Simulation summary

| formula | space group | method | result | observed |
|---|---|---|---|---|
| γ′-V<sub>2</sub>O<sub>5</sub> | No. 62 | hybrid DFT (HSE06) | theoretical least direct gap 3.33 eV; theoretical band gap with spin-orbit coupling 3.05 eV | V2O5 (Pmmn): smallest direct gap = 2.3 eV (powder, diffuse reflectance), band gap = 2.24 eV (single crystal, semiconducting state) |
| Cr<sub>3</sub>S<sub>4</sub> | No. 227 | DFT (r2SCAN) | reflectance (450 nm) 21 %; reflectance (550 nm) 29 %; reflectance (633 nm) 33 %; reflectance (650 nm) 35 % | - |
| NaBaP<sub>3</sub>O<sub>9</sub>·3H<sub>2</sub>O | No. 2 | DFT (r2SCAN) | bulk over shear modulus 2.00; longitudinal sound speed 4.28 km/s; transverse sound speed 2.34 km/s; mean sound speed 2.61 km/s; Debye temperature 341 K; minimum lattice thermal conductivity 0.96 W/(m K) | - |
| KNaRuF<sub>6</sub> | No. 163 | DFT (r2SCAN) | volume 16.8 Å³ per atom | - |